Calculated properties

Crystal  Space group  Case  Theory  Result  expt.
AcP  No. 225  temperature: 300, bands: hse06, carriers: electrons, doping: 19  AMSET without the carriers' screening of phonons (r2SCAN's bands fitted to HSE06's, with spin-orbit coupling)  μ$_e$ (AMSET, 300 K) 233 cm2/V·s; electron mobility μ$_e$ at 300 K along the second-highest-mobility axis (AMSET) 233 cm2/V·s; polar optical phonon (POP) fraction of intrinsic electron scattering at 300 K 97 %; 1/τ$_{POP}$ (electrons, pure crystal, 300 K) 37.1 per ps; AMSET carrier mobility at an n-type doping level of 10¹⁹ cm⁻³ and T = 300 K 171 cm2/V·s; electron conductivity σ$_n$ at 300 K (10¹⁹ electrons/cm³, AMSET) 274 S/cm  -
LiNbO3-type ZnSnO3  R3c  temperature: 300, bands: hse06, carriers: electrons, doping: 19  AMSET (r2SCAN's bands fitted to HSE06's, with spin-orbit coupling)  μ$_e$ (AMSET, 300 K) 183 cm2/V·s; electron mobility μ$_e$ at 300 K along the second-highest-mobility axis (AMSET) 184 cm2/V·s; polar optical phonon (POP) fraction of intrinsic electron scattering at 300 K 94 %; 1/τ$_{POP}$ (electrons, pure crystal, 300 K) 37.1 per ps; AMSET carrier mobility at an n-type doping level of 10¹⁹ cm⁻³ and T = 300 K 172 cm2/V·s; electron conductivity σ$_n$ at 300 K (10¹⁹ electrons/cm³, AMSET) 276 S/cm  ZnSnO3 (phase not stated): electron mobility 15 cm²/(V s) (film, 1e+20 carriers per cm³, Hall mobility, approximate value)
LiAlC  No. 216  temperature: 300, carriers: electrons, doping: 19  AMSET in r2SCAN  μ$_e$ (AMSET, 300 K) 1004 cm2/V·s; Seebeck coefficient calculated with AMSET at 300 K and an electron concentration of 10¹⁹ cm⁻³ -219 uV/K; AMSET power factor at 300 K and optimal electron doping 27.7 μW/(cm K²)  -
trirutile ZnSb$_2$O$_6$  -  -  AMSET (r2SCAN's bands fitted to HSE06's, with spin-orbit coupling)  μ$_e$ (AMSET, 300 K) 230 cm2/V·s; AMSET power factor at 300 K and optimal electron doping 3.6 μW/(cm K²); Seebeck coefficient calculated with AMSET at 300 K and an electron concentration of 10¹⁹ cm⁻³ -117 uV/K; peak dimensionless figure of merit for electron carriers at 300 K with an assumed phonon thermal conductivity κ$_{ph}$ 0.09; electron mobility μ$_e$ at 300 K along the second-highest-mobility axis (AMSET) 214 cm2/V·s; 1/τ$_{POP}$ (electrons, pure crystal, 300 K) 27.3 per ps  electron mobility 34.7 cm²/(V s) (single crystal, 5.3e+17 carriers per cm³, 295 K, Hall mobility, Hall effect and resistivity in a PPMS)